DFT results

According to PBEsol, orthorhombic V-Ni compound VNi5 [No. 65] has a D(E) averaged from about 0.2 eV below to about 0.2 eV above EF of 1.095 states/eV per atom.

According to LDA, Sr2CuO3 [Immm] (+1.2% biaxial strain in the (001) plane) has a D(E) averaged from about 0.2 eV below to about 0.2 eV above EF of 0.117 states/eV per atom.

At the r2SCAN level, monoclinic GaAl3N3Sb [No. 8] (remark: doubtful: two programs disagree under PBEsol) shows a D(E) averaged from about 0.2 eV below to about 0.2 eV above EF of 0.342 states/eV per atom.

At the LDA level, rhombohedral scandium tin oxide ScSnO2 [No. 166] (constrained to the InSnO2 lattice) shows a D(E) averaged from about 0.2 eV below to about 0.2 eV above EF of 0.113 states/eV per atom.

At the PBEsol level, Heusler NbCo2Al shows a D(E) averaged from about 0.2 eV below to about 0.2 eV above EF of 0.353 states/eV per atom, an average Fermi velocity of 3.096 10⁵ m/s, a spin polarisation in the vicinity of the Fermi level of 52.12 % and a largest local magnetic moment (spin contribution) of 1.014 Bohr magnetons. Experimentally, it has an ordered moment of 0.67 μB (for Co).

According to LDA, hexagonal silver silicide Ag5Si [No. 189] has a D(E) averaged from about 0.2 eV below to about 0.2 eV above EF of 0.337 states/eV per atom.

At the PBEsol+SOC level, tetragonal Ti-Nb-Au compound TiNbAu [No. 129] (P = 16 GPa) shows a D(E) averaged from about 0.2 eV below to about 0.2 eV above EF of 0.875 states/eV per atom.

At the r²SCAN-L level, Ta5Mo3 [Im-3m] shows a D(E) averaged from about 0.2 eV below to about 0.2 eV above EF of 1.030 states/eV per atom.

At the LDA level, hexagonal Y-Zn-Ga compound YZnGa [No. 186] (P = 4 GPa) shows a D(E) averaged from about 0.2 eV below to about 0.2 eV above EF of 0.154 states/eV per atom.

At the LDA (VWN) level, hexagonal Sr-Cu-Ag compound SrCu3Ag2 [No. 191] (remark: doubtful) shows a D(E) averaged from about 0.2 eV below to about 0.2 eV above EF of 0.444 states/eV per atom.

According to LAK, rutile NbO2 [P42/mnm] has a D(E) averaged from about 0.2 eV below to about 0.2 eV above EF of 0.442 states/eV per atom.

At the LDA level, tetragonal Sc-Ni-Ga compound ScNiGa5 [No. 123] shows a D(E) averaged from about 0.2 eV below to about 0.2 eV above EF of 0.341 states/eV per atom.

According to PBEsol, HfZn7 [Fm-3m] has a D(E) averaged from about 0.2 eV below to about 0.2 eV above EF of 0.633 states/eV per atom, an isotropic shear modulus μ (Hill approximation) of 28.36 GPa, a Young's modulus E in the Hill approximation of 77.21 GPa, an elastic stiffness coefficient c11 of 110.6 GPa, an elastic stiffness coefficient c12 of 83.86 GPa and an elastic stiffness coefficient c44 of 46.70 GPa.

At the r2SCAN level, ZrTi2N [Cmmm] shows a D(E) averaged from about 0.2 eV below to about 0.2 eV above EF of 0.415 states/eV per atom, an average Fermi velocity of 3.799 10⁵ m/s, an orientationally averaged unscreened plasma frequency of 3.510 eV and an orientation-averaged ρλ product of 18.71 10⁻¹⁶ Ω m².

According to LDA, Z-phase TaCrN [P4/nmm] (+1.5% biaxial strain in the (001) plane) has a D(E) averaged from about 0.2 eV below to about 0.2 eV above EF of 0.386 states/eV per atom.

At the mBEEF level, tetragonal Pt-Co-Al compound PtCo3Al4 [No. 123] shows a D(E) averaged from about 0.2 eV below to about 0.2 eV above EF of 0.267 states/eV per atom.

According to OFR2, hexagonal Mo-Co-Ni compound Mo3Co2Ni [No. 187] has a D(E) averaged from about 0.2 eV below to about 0.2 eV above EF of 1.003 states/eV per atom, a spin polarisation in the vicinity of the Fermi level of -12.03 % and a largest local magnetic moment (spin contribution) of 0.611 Bohr magnetons.

At the r2SCAN level, tetragonal barium silver gallium germanide BaAg2GaGe [No. 107] shows a D(E) averaged from about 0.2 eV below to about 0.2 eV above EF of 0.377 states/eV per atom, an isotropic shear modulus μ (Hill approximation) of 28.70 GPa, a Young's modulus E in the Hill approximation of 74.31 GPa, an elastic stiffness coefficient c11 of 108.3 GPa, an elastic stiffness coefficient c12 of 18.65 GPa and an elastic stiffness coefficient c13 of 50.09 GPa.

According to BEEF-vdW, orthorhombic Ca-Pt-Ga compound Ca2Pt2Ga [No. 71] (constrained to the Ca2Pt2Sn lattice) has a D(E) averaged from about 0.2 eV below to about 0.2 eV above EF of 0.468 states/eV per atom.

According to LDA, hexagonal titanium zirconium tungsten nitride TiZrWN3 [No. 174] (constrained to the TiNbWN3 lattice) has a D(E) averaged from about 0.2 eV below to about 0.2 eV above EF of 0.500 states/eV per atom.

According to optB88-vdW, Ru4PtAl5 [P4/mmm] (on the lattice of Co4PtAl5) has a D(E) averaged from about 0.2 eV below to about 0.2 eV above EF of 0.498 states/eV per atom.

According to SCAN, L12 PdCu3 [Pm-3m] (at 3 GPa) has a D(E) averaged from about 0.2 eV below to about 0.2 eV above EF of 0.365 states/eV per atom and an average Fermi velocity of 7.274 10⁵ m/s.

According to r²SCAN+SOC, trigonal Ca-Li compound Ca2Li3 [No. 164] has a D(E) averaged from about 0.2 eV below to about 0.2 eV above EF of 0.770 states/eV per atom.

According to LDA, tetragonal tungsten silicide WSi [No. 129] (+2% [100] uniaxial strain, lateral dimensions fixed) has a D(E) averaged from about 0.2 eV below to about 0.2 eV above EF of 0.261 states/eV per atom, an average Fermi velocity of 4.592 10⁵ m/s, a strain energy of 6.809 meV per atom and a σ (uniaxial, tension positive) of 7.758 GPa.

According to PBEsol, trigonal Hf3C2N [No. 164] has a D(E) averaged from about 0.2 eV below to about 0.2 eV above EF of 0.160 states/eV per atom, an isotropic shear modulus μ (Hill approximation) of 200.8 GPa, a Young's modulus E in the Hill approximation of 478.6 GPa, an elastic stiffness coefficient c11 of 524.3 GPa, an elastic stiffness coefficient c12 of 123.6 GPa and an elastic stiffness coefficient c13 of 131.8 GPa.

At the r²SCAN+SOC level, L12 Mn3Pt shows a D(E) averaged from about 0.2 eV below to about 0.2 eV above EF of 0.691 states/eV per atom, a largest local magnetic moment (spin contribution) of 3.940 Bohr magnetons and a maximum absolute local orbital moment of 0.058 Bohr magnetons. As measured, Mn3Pt (Pm-3m) has an ordered moment of 3 μB (Cu3Au type, for Mn, 77 K, atomically ordered).

According to WC, TiCrRu5Ir [Amm2] (at 12 GPa) has a D(E) averaged from about 0.2 eV below to about 0.2 eV above EF of 0.995 states/eV per atom.

According to r²SCAN+D3(BJ), black phosphorus (-2.25% [100] uniaxial strain) has a D(E) averaged from about 0.2 eV below to about 0.2 eV above EF of 0.018 states/eV per atom, a strain energy of 6.016 meV per atom and a σ (uniaxial, tension positive) of -4.486 GPa.

According to LDA, LaAgCuAl3 [P-6m2] has a D(E) averaged from about 0.2 eV below to about 0.2 eV above EF of 0.317 states/eV per atom.

At the r2SCAN level, tetragonal yttrium copper telluride YCu5Te [No. 123] shows a D(E) averaged from about 0.2 eV below to about 0.2 eV above EF of 0.434 states/eV per atom.

At the r2SCAN level, TiAlC2 [P-6m2] shows a D(E) averaged from about 0.2 eV below to about 0.2 eV above EF of 0.567 states/eV per atom, an average Fermi velocity of 3.639 10⁵ m/s, an orientationally averaged unscreened plasma frequency of 4.669 eV, an in-plane Drude plasma frequency of 3.490 eV, a Drude ħω_p (c-axis component) of 6.407 eV and an orientation-averaged ρλ product of 9.373 10⁻¹⁶ Ω m².

According to HSE06, V5Ni [P2/m] (+1.5% biaxial strain in the (001) plane) has a D(E) averaged from about 0.2 eV below to about 0.2 eV above EF of 0.840 states/eV per atom, a strain energy of 3.075 meV per atom and an average in-plane stress (σxx + σyy)/2 (tensile > 0) of 2.237 GPa.